Calculated properties

formula; space group; system; functional; remark; result; observed
LaSr₃; No. 221; -; PBEsol; -; V/N 46.5 Å³ per atom; -
AlB2-type MgB2; P6/mmm; -1% uniaxial strain along [11-20]; RPBE; -; "D(E) averaged from about 0.2 eV below to about 0.2 eV above E_F 0.236 states/eV per atom; mean Fermi speed 8.281 10⁵ m/s; E(ε) − E(0) 1.203 meV per atom; applied uniaxial stress (σ > 0 for tension) -4.106 GPa"; -
AgHF₂; No. 166; -; HSE06@PBE; -; theoretical direct band gap 3.527 eV; -
rock-salt ZrC; -; -; LDA; -; "D(E) averaged from about 0.2 eV below to about 0.2 eV above E_F 0.150 states/eV per atom; mean Fermi speed 5.637 10⁵ m/s"; -
wurtzite BP; -; ε_biax = -3.6% in the (112̄0) plane; WC; -; "E(ε) − E(0) 47.04 meV per atom; average of the two in-plane principal stresses (tension taken as positive) -18.50 GPa"; -
CaCN2; R-3m; -; PET-OMAD-S (machine-learned potential); without LO-TO splitting; highest-frequency Γ mode without LO–TO splitting 2044 cm-1; highest zone-centre phonon = 2031 cm⁻¹ (powder, IR absorption)
SnMg₈Ge₃; No. 221; -; revPBE; -; V/N 23.9 Å³ per atom; -
Al₃V; No. 139; lattice parameters set to NbAl₃ values; PBE; -; theoretical electronic band gap 0.00 eV; -
chalcopyrite AlCuS₂; -; -; PBEsol; -; "G_VRH 35.92 GPa; polycrystalline Young's modulus (Hill) 95.20 GPa; elastic modulus C11 119.5 GPa; elastic modulus C12 73.87 GPa; elastic modulus C13 76.82 GPa; elastic modulus C33 123.0 GPa"; -
TaZrHf₂N₄; No. 119; -; PBEsol; -; bulk elastic modulus 298 GPa; -
Ti2Pt2GeSi; P-4m2; -; r2SCAN0; -; theoretical electronic band gap 2.56 eV; -
AlGaP₂; No. 156; [0001] axis strained uniaxially by +1%; PBE; -; "E(ε) − E(0) 1.048 meV per atom; applied uniaxial stress (σ > 0 for tension) 1.575 GPa"; -
GeSiC2; P-6m2; +2.25% shear strain between [11-20] and [0001]; PBE+D3(BJ); -; bulk elastic modulus 87 GPa; -
Li3Cu; Pm-3m; -; AM05; -; D(E) averaged from about 0.4 eV below to about 0.4 eV above E_F 0.376 states/eV per atom; -
chalcopyrite LiGaTe2; I-42d; -; r²SCAN; -; CBM effective mass 0.51 mₑ; -
RuC2; Pmmn; -; PBE; doubtful: it relaxed to a cell whose proportions differ from the given one's by over 8%; formation energy per atom 0.47 eV/atom; -
CuAgRuTi; No. 119; -; PBEsol; -; "mean Fermi speed 3.020 10⁵ m/s; G_VRH 59.57 GPa; polycrystalline Young's modulus (Hill) 161.5 GPa; elastic modulus C11 238.9 GPa; elastic modulus C12 215.8 GPa; elastic modulus C13 130.2 GPa"; -
L10 CuNi; -; -; MS2; -; mean Fermi speed 3.481 10⁵ m/s; -
GaAgTe₂; No. 122; -; PBEsol; -; "G_VRH 18.12 GPa; polycrystalline Young's modulus (Hill) 48.41 GPa; elastic modulus C11 65.70 GPa; elastic modulus C12 41.68 GPa; elastic modulus C13 41.49 GPa; elastic modulus C33 61.97 GPa"; -
MoCo2Al; P4/mmm; -; PBEsol; -; bulk elastic modulus 236 GPa; -
Rh; No. 225; -; PBE; -; V/N 14.1 Å³ per atom; volume = 13.75 Å³/atom (diffraction)
PtRhMo₂; No. 99; -; r²SCAN; -; softest optical mode frequency at q = 0 (negative if unstable) 74.28 cm-1; -
C15 V₂Zr; -; lattice parameters set to ZrMo₂ values; PBEsol; -; D(E) averaged from about 0.2 eV below to about 0.2 eV above E_F 2.482 states/eV per atom; -
VLuS₄; No. 141; -; PBE0; -; theoretical direct band gap 2.230 eV; -